Calculated properties

Experimentally, Nb4AlC3 (413 MAX phase, P63/mmc) at ambient pressure has a density of 7.09 g/cm³ (theoretical density from lattice parameters). Experimentally, Nb4AlC3 (P63/mmc) at ambient pressure has a = 3.13, c = 24.121 Å (powder, X-ray diffraction). At the DFT-PBEsol level, Nb₄AlC₃ MAX phase (at 2 gigapascals) shows a unit-cell edge length a of 3.112 Å, a lattice parameter c of 24.04 Å, a mass density of 7.158 g cm⁻³, a mean distance to the closest neighbouring atom of 2.261 Å, a smallest first-neighbour distance of aluminum of 2.865 Å and a distance from aluminum to the furthest atom in its first coordination sphere of 3.112 Å.

At the DFT-PBEsol level, KNaF₂ (R-3m) shows a unit-cell edge length a of 3.499 Å, a lattice parameter c of 17.42 Å, a mass density of 2.700 g cm⁻³, a mean distance to the closest neighbouring atom of 2.440 Å, a smallest first-neighbour distance of fluorine of 2.388 Å and a distance from fluorine to the furthest atom in its first coordination sphere of 2.595 Å.

At the DFT-PBEsol level, Sb2TiAlO6 (Pmm2) shows a unit-cell edge length a of 3.677 Å, a lattice parameter b of 7.348 Å, a lattice parameter c of 4.483 Å, a mass density of 5.680 g cm⁻³, a mean distance to the closest neighbouring atom of 1.910 Å and a smallest first-neighbour distance of aluminum of 1.765 Å.

At the DFT-PBEsol level, CdHgSe₂ (P-4m2) shows a unit-cell edge length a of 4.325 Å, a lattice parameter c of 6.101 Å, a mass density of 6.852 g cm⁻³ and a mean distance to the closest neighbouring atom of 2.639 Å.

According to DFT-PBE, Ba₂ZrTiO₆ (P4/mmm) (ε_biax = -2.4% in the (110) plane) has a unit-cell edge length a of 5.810 Å, a lattice parameter c of 4.060 Å, a mass density of 6.182 g cm⁻³, a mean distance to the closest neighbouring atom of 2.172 Å, a smallest first-neighbour distance of zirconium of 2.030 Å and a distance from zirconium to the furthest atom in its first coordination sphere of 2.152 Å.

According to DFT-PBEsol, HfTi₃O₈ (P2) (under uniaxial strain of -1% in the [001] direction) has a unit-cell edge length a of 4.660 Å, a lattice parameter b of 5.560 Å, a lattice parameter c of 4.911 Å, a mass density of 5.874 g cm⁻³, a mean distance to the closest neighbouring atom of 1.888 Å and a smallest first-neighbour distance of oxygen of 1.857 Å.

According to PBE+U, V₄Cr₂O₉F₃ (Amm2) has a unit-cell edge length a of 9.179 Å, a lattice parameter b of 6.315 Å and a lattice parameter c of 6.727 Å.

According to DFT-PBEsol, MgCdTe2 (I-42d) (+1% uniaxial strain along [001]) has a unit-cell edge length a of 6.431 Å, a lattice parameter c of 13.08 Å, a mass density of 4.812 g cm⁻³, a mean distance to the closest neighbouring atom of 2.794 Å, a smallest first-neighbour distance of tellurium of 2.788 Å and a distance from tellurium to the furthest atom in its first coordination sphere of 2.814 Å.

Measurements on Pr4Mn2As5 (P-3m1) find a = 4.246, c = 17.403 Å (powder X-ray diffraction). At the DFT-PBE level, Pr4Mn2As5 (P-3m1) shows a unit-cell edge length a of 4.257 Å and a lattice parameter c of 17.54 Å.

According to DFT-PBEsol, Cd5Zn5S2Te8 (Cm) (-1% biaxial strain in the (100) plane) has a unit-cell edge length a of 35.88 Å, a lattice parameter b of 4.297 Å, a lattice parameter c of 7.452 Å, a mass density of 5.719 g cm⁻³, a mean distance to the closest neighbouring atom of 2.590 Å and a smallest first-neighbour distance of cadmium of 2.509 Å.

According to DFT-PBE, Ca2Cr15Ga2 (R-3m) has a unit-cell edge length a of 8.552 Å and a lattice parameter c of 12.42 Å.

When CsGeI3 (Pm-3m) is measured, a = 6.05 Å (cubic perovskite, 573 K). According to DFT-r2SCAN, cubic CsGeI3 (Pm-3m) has a unit-cell edge length a of 5.928 Å, a mass density of 4.673 g cm⁻³ and a mean distance to the closest neighbouring atom of 3.210 Å.

According to DFT-PBE, Nb2RuIrO8 (Cmmm) (-3% uniaxial strain along [010]) has a unit-cell edge length a of 6.566 Å, a lattice parameter b of 6.473 Å, a lattice parameter c of 6.349 Å, a mass density of 7.472 g cm⁻³, a mean distance to the closest neighbouring atom of 1.999 Å and a smallest first-neighbour distance of oxygen of 1.987 Å.

At the DFT-PBEsol level, ScPb₂TaO₆ (Pmm2) (ε_biax = -2% in the (001) plane) shows a unit-cell edge length a of 3.951 Å, a lattice parameter b of 5.653 Å, a lattice parameter c of 5.946 Å, a mass density of 9.205 g cm⁻³, a mean distance to the closest neighbouring atom of 2.072 Å and a smallest first-neighbour distance of lead of 2.304 Å.

As measured, unstrained Mg2GeO4 (orthorhombic, Pnma) has a density of 4.02 g/cm³. At the DFT-r2SCAN level, Mg₂GeO₄ (P-3m1) (under uniaxial strain of +1.6% in the [11-20] direction) shows a unit-cell edge length a of 5.979 Å, a lattice parameter c of 4.931 Å, a mass density of 3.986 g cm⁻³, a mean distance to the closest neighbouring atom of 1.849 Å, a smallest first-neighbour distance of oxygen of 1.737 Å and a distance from oxygen to the furthest atom in its first coordination sphere of 1.784 Å.

According to DFT-PBE, FePtNi6 (Fm-3m) (-1% biaxial strain in the (111) plane) has a unit-cell edge length a of 7.178 Å, a mass density of 10.84 g cm⁻³, a mean distance to the closest neighbouring atom of 2.524 Å, a smallest first-neighbour distance of platinum of 2.524 Å, a distance from platinum to the furthest atom in its first coordination sphere of 2.552 Å and a (111) out-of-plane strain of 0.639 %.

At the DFT-PBE level, CdHgSTe (R3m) shows a unit-cell edge length a of 4.466 Å, a lattice parameter c of 21.87 Å, a mass density of 6.233 g cm⁻³ and a mean distance to the closest neighbouring atom of 2.649 Å.

According to DFT-PBEsol, Ta3WC4 (R-3m) (+2% uniaxial strain along [0001]) has a unit-cell edge length a of 3.108 Å, a lattice parameter c of 31.19 Å, a mass density of 14.79 g cm⁻³, a mean distance to the closest neighbouring atom of 2.208 Å, a smallest first-neighbour distance of tantalum of 2.216 Å and a distance from tantalum to the furthest atom in its first coordination sphere of 2.229 Å.

According to DFT-r2SCAN, NaSr2SiI (P4mm) has a unit-cell edge length a of 6.155 Å, a lattice parameter c of 5.734 Å, a mass density of 2.700 g cm⁻³ and a mean distance to the closest neighbouring atom of 3.050 Å.

At the DFT-r2SCAN level, Pd₂GeSi (Pmn2₁) (ε_biax = +0.75% in the (001) plane) shows a unit-cell edge length a of 3.489 Å, a lattice parameter b of 5.792 Å, a lattice parameter c of 6.167 Å, a mass density of 8.355 g cm⁻³, a mean distance to the closest neighbouring atom of 2.476 Å and a smallest first-neighbour distance of germanium of 2.518 Å.

According to DFT (LDA), SnSiGeO₆ (P2) has a unit-cell edge length a of 5.327 Å, a lattice parameter b of 5.963 Å, a lattice parameter c of 5.451 Å, a mass density of 3.438 g cm⁻³, a mean distance to the closest neighbouring atom of 1.682 Å and an angle between the a and c axes of the conventional cell of 118.4 °.

At the DFT-PBEsol level, Sr₂HfZrN₄ (C2/m) (under uniaxial strain of +4.5% in the [100] direction) shows a unit-cell edge length a of 12.43 Å, a lattice parameter b of 3.308 Å, a lattice parameter c of 5.752 Å, a mass density of 7.149 g cm⁻³, a mean distance to the closest neighbouring atom of 2.342 Å and a smallest first-neighbour distance of hafnium of 2.245 Å.

According to DFT-PBEsol, Pt5AgCu3Al3 (P2/m) (-3% biaxial strain in the (100) plane) has a unit-cell edge length a of 5.710 Å, a lattice parameter b of 3.456 Å, a lattice parameter c of 8.483 Å, a mass density of 13.99 g cm⁻³, a mean distance to the closest neighbouring atom of 2.574 Å and a smallest first-neighbour distance of silver of 2.567 Å.

At the DFT-PBE level, TaO2F (P4/mmm) shows a unit-cell edge length a of 3.887 Å, a lattice parameter c of 4.109 Å, a mass density of 6.203 g cm⁻³ and a mean distance to the closest neighbouring atom of 1.971 Å.